{"formula": "LiMg7Si3P", "sg": "R3m", "xc": "r2SCAN", "volume [Å³ per atom]": 20.5}
{"formula": "Hg3AsSe4I", "sg": "P63mc", "xc": "r²SCAN+D4", "volume [Å³ per atom]": 29.4}
{"formula": "double perovskite Cs2NaYBr6", "xc": "r2SCAN", "volume [Å³ per atom]": 36.5, "measured": "volume 36.12 Å³/atom (diffraction)"}
{"formula": "Li4(BF4)3F", "sg": "R3", "xc": "PBE", "volume [Å³ per atom]": 12.7}
{"formula": "LuBiHfO2", "sg": "I4mm", "xc": "r2SCAN", "volume [Å³ per atom]": 17.1}
{"formula": "Cs3Tl3Bi2", "sg": "Cmcm", "xc": "PBE", "volume [Å³ per atom]": 52.1}
{"formula": "CdV2O5Cl2", "sg": "C2/m", "xc": "r²SCAN+rVV10", "volume [Å³ per atom]": 16.8}
{"formula": "LuAsO4", "sg": "Cmcm", "xc": "PBE", "volume [Å³ per atom]": 13.1, "measured": "LuAsO4 (I41/amd): volume 12.53 Å³/atom (diffraction)"}